Computed values

compound	space group	case	functional	remark	result	lab value
Al2MoW (110)	P4mm	t_film = 9.1 Å	HSE06	-	calculated band gap 0.00 eV	-
CaLa3O12Ti4	Pm	V_O^0 center (site 6 of 8), 40 atoms per supercell	HSE06	-	density of states within about 0.4 eV of the Fermi level 0.302 states/eV per atom	-
CrRu3 (100)	Imm2	t_film = 4.0 Å	HSE06	-	density of states within about 0.2 eV of the Fermi level 0.731 states/eV per atom	-
O3Se5Zn4	P-43m	-	r2SCAN	-	density 5.762 g/cm³; mean distance to the nearest neighbour 2.476 Å; lattice constant a 5.877 Å; mean distance from O to its 4 nearest neighbours 2.481 Å; mean distance from Se to its 4 nearest neighbours 2.593 Å	-
Ba4P2Pd	I-42d	Co_Pd center, sublattice concentration 1/4	r2SCAN	-	lattice constant a 9.779 Å; lattice constant c 9.881 Å; mean distance from the doped site to its 8 nearest neighbours 3.521 Å; change in volume per atom 0.478 %	-
Al2LaSiZn	I4mm	V_La^0 center, 25-site supercell, all Δμ = 0 relative to the elemental phases	HSE06	doubtful: it includes the strain energy of another functional's geometry	defect formation energy 3.34 eV	-
La2Se3	P21/m	(010) surface, 10.6 Å film	LDA	doubtful: it includes the strain energy of another functional's geometry	surface energy 0.85 J/m²	-
MnP-type PdSi	Pnma	(110) surface, 8.7 Å film	OFR2	-	work function 4.54 eV	-
Rh2AsSb	P21/c	-	r2SCAN	-	lattice constant a 7.487 Å; lattice constant b 6.310 Å; lattice constant c 5.807 Å; β of the conventional cell 90.19 °	-
WNiP	P31m	S substituting for P (3-fold site), 1 in 9	r2SCAN	-	density of states within about 0.4 eV of the Fermi level 0.571 states/eV per atom	-
Cd4FeOTe4	I-4	-	SCAN+rVV10	-	largest spin moment on one atom 3.372 μB	-
CuFSSr (100)	P4/nmm	t_film = 17.5 Å	HSE06	-	calculated band gap 2.61 eV	bulk CuFSSr (P4/nmm): band gap 3.1 eV
SScSe (110)	C2/m	t_film = 14.5 Å	r2SCAN	-	surface energy 0.81 J/m²	-
Cu2GaTi	Fm-3m	-	r2SCAN	-	density of states within about 0.2 eV of the Fermi level 0.387 states/eV per atom; mean Fermi velocity 5.407 10⁵ m/s	-
BiLaRb2S4	P2/m	V_S^0 center (next to 2 Bi and 1 La), 32-site supercell, all Δμ = 0 relative to the elemental phases	WC	doubtful: it includes the strain energy of another functional's geometry	defect formation energy 2.89 eV	-
WRu2Si	P4/mmm	(110) surface, 8.1 Å film	LDA	doubtful: it includes the strain energy of another functional's geometry	surface energy 2.94 J/m²	-
Fe2CoAl	F-43m	Ge substituting for Al, 1 in 8	SOGGA	doubtful: it includes the strain energy of another functional's geometry	substitution energy -0.09 eV	-
CuNi2Sn	Fm-3m	-	PBEsol	-	volume 12.8 Å³ per atom	volume 13.05 Å³/atom (diffraction)
copper bismuthate	P4/ncc	Ni_Bi center, sublattice concentration 1/8	PBEsol+DMFT	not the ground state	largest lasting moment of a d shell in the paramagnet 1.835 μB; largest instantaneous moment of a d shell 1.895 μB	-
montroydite (mercury oxide)	-	-	rev-vdW-DF2	-	energy of formation -0.40 eV per atom	formation enthalpy -90.83 kJ/mol (montroydite (red, orthorhombic), 298.15 K)
CaZn (11-20)	R-3m	t_film = 10.9 Å	TM	-	work function 3.27 eV	-
Mo2Se8TaW	Cm	Sb_Mo center (site 1 of 2), sublattice concentration 1/4	rVV10	-	substitution energy 3.96 eV	-
InPd4Sc2Zn	R-3m	-	PBEsol	-	elastic constant C33 224.3 GPa; elastic constant C44 30.35 GPa; Poisson's ratio (Hill average) 0.383; longitudinal speed of sound in a polycrystal 4.559 km/s; transverse speed of sound in a polycrystal 1.985 km/s; elastic Debye temperature 263.5 K	-
Al2PSb (110)	I-42d	t_film = 8.2 Å	r2SCAN	-	surface energy 0.79 J/m²	-
Cl6PoRb2	I4/m	-	r2SCAN	-	calculated widest gap near the Fermi level 3.659 eV; calculated gap between filled and empty levels 3.659 eV	-
AgMg2Y	F-43m	-	SevenNet-0 (machine-learned potential)	-	energy of formation -0.18 eV per atom	-
Co7Ir5Rh2	P3m1	-	MACE-MPA-0 (machine-learned potential)	-	shear modulus (Hill average) 129.5 GPa; Young's modulus (Hill average) 335.7 GPa; elastic constant C11 516.6 GPa; elastic constant C12 204.1 GPa; elastic constant C13 156.2 GPa; elastic constant C33 427.8 GPa	-
Hg4Mg2MnTe8Zn	I-42m	-	r²SCAN+rVV10	doubtful: it includes the strain energy of another functional's geometry	energy of mixing from MgHg2ZnTe4 and MgHg2MnTe4 in the P-4m2 structure -1.688 meV/atom	-
In2Al3P3Sb2	R3m	Cd substituting for In (next to 1 P and 3 Sb), 1 in 8	PBEsol	doubtful: the moment doesn't fit the electron count, so bands are partly filled on this k-mesh	net spin moment of the cell 0.609 μB; largest spin moment on one atom 0.074 μB	-
GeO6Pd2	-	V_O^0 center (next to 2 Ge and 1 Pd) in a sheet, 27 atoms per supercell	PBEsol	-	calculated gap between filled and empty levels 0.432 eV	-
InSc2Zr (100)	I4/mmm	t_film = 10.9 Å	r2SCAN	-	mean distance to the nearest neighbour 3.078 Å; distance between the film's outermost nuclei 8.796 Å; shortest distance between two atoms 3.021 Å	-
GeSiSn2 (001)	P21/m	film thickness: 20.9 Å, termination: H	HSE06	-	ionization potential 4.71 eV	-